DFT results

AgMg2F7 [P-1] was studied in DFT-r2SCAN, where its volumetric mass density equals 3.21 g/cm3, its E_compound − E_competing phases equals 29 meV/atom and its cohesive energy equals 3.98 eV/atom.

Within DFT-r2SCAN, CeYNp2O6 [Pm] is found to have a volumetric mass density of 8.83 g/cm3, an E_compound − E_competing phases of 46 meV/atom and a cohesive energy of 6.92 eV/atom.

WSeBr4 [I4] was studied in G0W0@r2SCAN, where its lowest direct E_g^QP (G0W0 from r2SCAN) equals 2.68 eV and its lowest direct bandgap relative to the fundamental bandgap (one-shot GW from r2SCAN) equals 0.12 eV.

Within an optimally tuned hybrid (PBE-based, with a spin-orbit correction), ZnSc2S4 [Fd-3m] is found to have a calculated band gap indirectness (E_dir − E_g) from the optimally tuned hybrid of 0.00 eV.

La4N2Se3 [C2/c] was studied in DFT-HSE06, where its calculated energy gap equals 2.4 eV.

Within DFT-HSE06, In3BrCl2 [Cmcm] is found to have a calculated energy gap of 1.4 eV.

Within r2SCAN+U, MnV2F6 [P42/mnm] is found to have a volumetric mass density of 3.92 g/cm3 and an E_compound − E_competing phases of 2 meV/atom.

Within DFT-r2SCAN, Li4MnO3 [Cm] is found to have a volumetric mass density of 2.89 g/cm3, an E_compound − E_competing phases of 49 meV/atom and a cohesive energy of 4.18 eV/atom.

Ba2SbTe [P21/m] (spin-unpolarized) was studied in DFT-r2SCAN, where its cell volume per atom equals 42 Å^3/atom.

LaGdSb [I4/mmm] was studied in DFT-r2SCAN, where its volumetric mass density equals 7.26 g/cm3, its E_compound − E_competing phases equals -35 meV/atom, its cohesive energy equals 4.58 eV/atom and its total density of states (TDOS) at E_F equals 0.61 per eV per atom.

When RbFeO2 (Pbca) is measured, the volume is 16.86 Å³/atom (298 K, diffraction). RbFeO2 [P6322] was studied in r2SCAN+U, where its cell volume per atom equals 17 Å^3/atom.

Within DFT-PBE, rocksalt LuBi is found to have a shear modulus of 33 GPa and a Young's modulus of 83 GPa.

Within DD-RSH-CAM with spin-orbit coupling, As4OS3·H2O [P1] is found to have a calculated energy gap of 2.8 eV.

Eu2(OH)F3 [Pmn21] was studied in DFT-r2SCAN, where its E_form equals -3.3 eV/atom.

Within DFT-r2SCAN, ZrCoZnAl4 [P4/mmm] is found to have a bulk modulus B of 121 GPa.

Within PBE against the same mixture, Ba2Fe(CN)6 [P-3] (compare: mixture) is found to have a ΔE_PBE vs. competing-phase mixture of 75 meV/atom.

As measured, Rb2CuVS4 (Fddd) has a volume of 26.55 Å³/atom (293 K, diffraction). Within r2SCAN+rVV10, Rb2CuVS4 [C2] is found to have a cell volume per atom of 25 Å^3/atom.

Ca2CuCoO4 [P4/mmm] was studied in r2SCAN+U, where its maximum atomic magnetic moment μ_max equals 2.41 μ_B, its magnetic polarization J equals 0.00 T, its magnitude of the spin polarization at the Fermi level equals 0.0 % and its energy advantage of parallel spin alignment over the best alternative arrangement equals -50 meV per magnetic atom.

In the lab, SbOF (Pnma) shows a volume of 16.62 Å³/atom (diffraction). Within DFT-PBE, SbOF [C222] is found to have a cell volume per atom of 15 Å^3/atom.

LiMnTaO4 [Imma] was studied in r2SCAN+U, where its lower of the donor d fraction at the top of the valence band and the acceptor d fraction at the bottom of the conduction band equals 44 %.

In experiments on Bi2WO6 (Pca21), the volume is 13.55 Å³/atom (diffraction). Bi2WO6 [Aea2] was studied in DFT-r2SCAN, where its cell volume per atom equals 14 Å^3/atom.

Within r2SCAN+rVV10, BaSeF [C2/m] is found to have an E_form of -2.9 eV/atom.

Mg2ZrBr6 [R3m] was studied in r2SCAN+rVV10, where its volumetric mass density equals 4.44 g/cm3, its E_compound − E_competing phases equals 24 meV/atom and its cohesive energy equals 3.66 eV/atom.

In the lab, BiBr3 (P21/c) shows a density of 5.594 g/cm³. Within r2SCAN+D4, BiBr3 [P21/c] is found to have a volumetric mass density of 5.70 g/cm3 and an E_compound − E_competing phases of 24 meV/atom.

V2MnFe [Fm-3m] was studied in DFT-r2SCAN, where its magnetic moment equals 0.2 μ_B/atom.

TiNbN2 [R3m] was studied in the RPA on formation and cohesion (on PBE's orbitals), where its formation energy E_f at the RPA level equals -1.41 eV/atom and its RPA atomization energy per atom equals 6.62 eV/atom.

Within r2SCAN+U+rVV10, CrPO4 [Imma] is found to have an E_form of -2.4 eV/atom.

Cs2SbCl6 [P4/mmm] was studied in DFT-r2SCAN, where its magnetic moment equals 0.0 μ_B/atom.

Fe2SiO6 [P42/mnm] was studied in r2SCAN+U, where its calculated energy gap equals 0.7 eV.

When Cu2CoSnS4 (I-42m) is measured, the volume is 19.63 Å³/atom (diffraction). Within DFT-r2SCAN, Cu2CoSnS4 [I-42m] is found to have a cell volume per atom of 19 Å^3/atom.

Within r2SCAN+rVV10, K4H2S [R-3m] is found to have an E_form of -0.6 eV/atom.

Within DFT-HSE06, BeAlH5 [P21] is found to have an E_form of 0.0 eV/atom.